[DFT (PBE)] orthorhombic AgCu3Ni2Sn2 (#38), -3% (010) biaxial strain: distance from Sn to its farthest first-shell neighbor = 3.040 angstrom, lattice strain perpendicular to the (010) planes = 5.936 %
[MACE-MPA-0 (machine-learned potential)] monoclinic GeO8Si2Sn (#5) (remark: without LO-TO splitting): highest-frequency Γ mode without LO–TO splitting = 1042 cm-1
[DFT (r2SCAN)] AlB2-type B2Hf (#191), uniaxial [0001] strain of -0.8%: D(E) averaged from about 0.2 eV below to about 0.2 eV above EF = 0.097 states/eV per atom, E(ε) − E(0) = 0.847 meV/atom, uniaxial normal stress (compression negative) = -3.305 GPa
[DFT (PBE)] cubic GeTa (#225), using the HfGe cell parameters: Poisson's ratio νH in the Hill approximation = 0.286, longitudinal acoustic velocity (polycrystalline average) = 3.871 km s⁻¹, transverse acoustic velocity vT in polycrystalline form = 2.118 km s⁻¹, Debye temperature derived from elastic moduli = 258.4 K
[PET-OMat-S (machine-learned potential)] orthorhombic N7Ti4Zr3 (#71), -2% (100) biaxial strain: E(ε) − E(0) = 13.51 meV/atom, average in-plane normal stress (+ tensile, − compressive) = -10.38 GPa
[GFN1-xTB (tight binding)] W2Mo2S3Se5 (P3m1), at 2 GPa: cell volume per atom = 17.8 Å^3/atom
[DFT (PBEsol)] tetragonal CuMnRbS2 (#119), -3% (001) biaxial strain: maximum site-projected spin moment = 3.966 μB
[DFT (LDA)] hexagonal MoReTe4 (#187): Fermi-level density of states = 0.632 states/eV per atom, maximum site-projected spin moment = 0.000 μB
[DFT (r2SCAN)] monoclinic Mg2N4SiSn (#5), +2.4% (001) biaxial strain: distance from Mg to its farthest first-shell neighbor = 2.158 angstrom, lattice strain perpendicular to the (001) planes = -1.974 %
[rev-vdW-DF2] HfSe2 (P-3m1), on the lattice of HfS2: D(E) averaged from about 0.2 eV below to about 0.2 eV above EF = 0.090 states/eV per atom, G_Hill = 45.34 GPa, Hill Young's modulus EH = 113.5 GPa, single-crystal elastic constant C11 = 158.6 GPa, single-crystal elastic constant C12 = 41.59 GPa, single-crystal elastic constant C13 = 40.15 GPa
[revPBE] cubic AgNi2Sn (#225), +0.8% (111) biaxial strain (remark: doubtful: it includes the strain energy of another functional's geometry): E(ε) − E(0) = -1.166 meV/atom
[hybrid DFT (HSE06)] rhombohedral Cl12Cs4GeZr (#166): computed smallest direct gap = 3.967 eV
[Tersoff (force field)] 3C-CSi (#216), at 7.5 GPa: cell volume per atom = 10.0 Å^3/atom; vs experiment: CSi (F-43m) at ambient pressure: volume 10.35 Å³/atom (diffraction)
[vdW-DF2] spinel N4Sn3 (remark: doubtful: it includes the strain energy of another functional's geometry): energy difference ΔE with respect to the P63/m phase = -52.29 meV/atom
[GFN1-xTB (tight binding)] trigonal Al2As3Ga (#156), +2% (11-20) biaxial strain: E(ε) − E(0) = 6.428 meV/atom, average in-plane normal stress (+ tensile, − compressive) = 2.247 GPa
[DFT (PBE)] rhombohedral Al2Co5Ga3 (#166): D_calc = 7.847 g/cm^3, mean nearest-neighbour distance = 2.474 angstrom, lattice constant a = 4.057 angstrom, c-axis length = 24.84 angstrom, mean distance between the cobalt site and the 12 closest atoms = 2.612 angstrom
[PET-MAD-S 1.6 (machine-learned potential)] monoclinic HfSe4Ti (#7): bulk modulus K = 86 GPa
[DFT (PBEsol)] orthorhombic MoO5W (#38): heat of formation = -2.09 eV atom⁻¹
[DFT (PBEsol)] Na3As-type Li3P, +1% (0001) biaxial strain: lattice strain perpendicular to the (0001) planes = -0.071 %
[DFT (PBEsol)] TaNbO5 (P21/m): shortest O–neighbor distance in the first coordination shell = 1.799 angstrom, distance from O to its farthest first-shell neighbor = 2.194 angstrom
[HSEsol] monoclinic O9Pb3Sn2Zr (#8): computed energy band gap = 4.13 eV
[AM05] PtSi (Pm-3m) (remark: doubtful: it includes the strain energy of another functional's geometry): heat of formation = -0.32 eV atom⁻¹; vs experiment: PtSi (Pnma): formation enthalpy -120 kJ/mol (298.15 K)
[DFT (PBE)] orthorhombic GeSi (#51): computed smallest direct gap = 0.602 eV
[LAK] orthorhombic AlGaTi2 (#47), -1% (001) biaxial strain: D(E) averaged from about 0.2 eV below to about 0.2 eV above EF = 0.681 states/eV per atom